Within PET-OMat-S (machine-learned potential), BiIn3Te4 (space group I4/mmm) is found to have a C44 of 9.67 GPa, a Poisson's ratio (Voigt–Reuss–Hill average) of 0.318, an isotropic aggregate VP of 2.768 km s⁻¹, a transverse wave speed cT in a polycrystalline solid of 1.431 km s⁻¹ and a θD^el of 149.0 K. Within GFN1-xTB (tight binding), gamma-CuBr (space group F-43m) (at 1.5 GPa) is found to have a V/N of 23.8 Å³/atom. In experiments on CuBr (F-43m) at ambient pressure, the volume is 23.03 Å³/atom (diffraction). Fe2LiSi (space group Fm-3m) was studied in DFT-PBEsol, where its lowest optical phonon frequency at Γ (imaginary shown as negative) equals 219.5 1/cm. Within DFT-HSE06, TlPF6 (space group R-3m) is found to have a V/N of 16.1 Å³/atom. Measurements on TlPF6 (Pa-3) find a volume of 15.64 Å³/atom (diffraction). W5HfTa2 (space group P-4m2) was studied in SevenNet-l3i5 (machine-learned potential), where its formation energy per atom equals -0.08 eV/atom. HgZnTe2 (space group I-42d) (at 1.5 GPa) was studied in HISS (remark: without LO-TO splitting), where its highest-frequency Γ mode without LO–TO splitting equals 193 1/cm. B2PAs (space group P-4m2) (at 12 GPa) was studied in DFT-HSE06, where its V/N equals 11.7 Å³/atom. Within DFT (LDA), Zn2Pb3STe4 (space group Cm) (remark: doubtful) is found to have a me* of 0.34 m₀. Within SevenNet-0 (machine-learned potential), ZnCaBaSb2 (space group Cmc21) (remark: without LO-TO splitting) is found to have a highest-frequency Γ mode without LO–TO splitting of 156 1/cm. Ru3NbTaTi (space group P3m1) was studied in DFT-PBEsol, where its V/N equals 15.1 Å³/atom. Within PET-MAD-S 1.6 (machine-learned potential), Al4CuIr (space group P4/mcc) (remark: without LO-TO splitting) is found to have a highest-frequency Γ mode without LO–TO splitting of 390 1/cm. AlTe (space group R3m) was studied in MN15-L, where its calculated Eg^dir equals 2.615 eV.